Simulation summary

Cd2ZnSeTe2 [P3m1], +1.5% biaxial strain in the (0001) plane, other dimensions held
functional: PET-OMAD-S (machine-learned potential)
frequency of the lowest Γ-point optical mode (negative values denote imaginary frequencies): 30.71 cm⁻¹

As₄S₄TeSe [Imm2], -1.5% uniaxial strain along [100]
functional: rev-vdW-DF2
E_strain: 1.505 meV per atom
longitudinal stress in uniaxial tension (+) or compression (−): -1.171 GPa

MoTe2, sheet, +1.5% uniaxial strain in its plane, at right angles to a shortest lattice vector
functional: PET-OMAD-S (machine-learned potential)
E_strain: 2.064 meV per atom
uniaxial stress (tension positive): 1.213 N/m

GeSiO4 [Fmmm], at 6 GPa
functional: HSE06@PBE
calculated E_gap: 5.97 eV

NaH4N3C3O4 [P-1], +2% uniaxial strain along [001]
functional: HSE06@PBE
calculated lowest direct band-gap energy E_dir: 6.241 eV
expt.: unstrained NaH4N3C3O4 (P-1): optical gap 5.06 eV (powder, UV/Vis absorption edge)

Mo3ReS8 [Pmm2], +0.5% uniaxial strain along [010]
functional: PBE+D3(BJ)
cell volume per atom: 17.2 A^3/atom

Sc2GaAlO6 [P-6m2], +1.5% biaxial strain in the (10-10) plane, other dimensions held
functional: GGA-PBEsol
mean distance to the closest neighbouring atom: 1.958 Å
minimum first-shell distance around Al: 1.880 Å
d_max from Al to its first coordination shell: 1.897 Å

Ge₂Si₃C₅ [P3m1], -1.5% biaxial strain in the (0001) plane
functional: GGA-PBE
calculated E_gap: 1.74 eV

ZrTiBa₂O₆ [P4/mmm]
functional: PBEsol+U
remark: doubtful
harmonic average of the effective mass of holes over crystal directions: 1.277 m_0

VScGe₄ [F222]
functional: PET-OMat-S (machine-learned potential)
cell volume per atom: 16.6 A^3/atom

Sn₂GeSi₅ [Cm], +0.8% uniaxial strain along [001]
functional: PET-OMat-S (machine-learned potential)
cell volume per atom: 24.3 A^3/atom

WP [I4₁md]
functional: GGA-PBE
cell volume per atom: 14.7 A^3/atom
expt.: WP (Pnma): volume 14.39 Å³/atom (diffraction)

Co₂TiZrSi₄ [Pm], +1% biaxial strain in the (100) plane
functional: GGA-PBEsol
cell volume per atom: 13.4 A^3/atom

NbTaP₂ [P6̄m2]
functional: GGA-PBE
density: 8.590 g cm⁻³
mean distance to the closest neighbouring atom: 2.514 Å
a: 3.503 Å
unit-cell parameter c: 12.21 Å
P-site bond length averaged over the 6 nearest neighbours: 2.535 Å

VFeSb [F-43m]
functional: GGA-PBEsol
remark: doubtful
static dielectric constant: 57.5

ZnCdO₂ [P3m1], +1.5% biaxial strain in the (10-10) plane
functional: HSEsol
remark: doubtful: it includes the strain energy of another functional's geometry
E_strain: 7.691 meV per atom